CoFe2V (space group No. 123), +0.75% uniaxial strain along [100]; MACE-MPA-0 (machine-learned potential); cell volume per atom: 11.9 Å³/atom
GaInAs2 (space group No. 39); PBEsol; cell volume per atom: 25.3 Å³/atom
MoWS2Se2 (space group No. 8); GFN1-xTB (tight binding) (remark: doubtful: it relaxed to a cell whose proportions differ from the given one's by over 8%); cell volume per atom: 18.1 Å³/atom
GaAs; LDA; cell volume per atom: 22.2 Å³/atom [measured: volume 22.59 Å³/atom (diffraction)]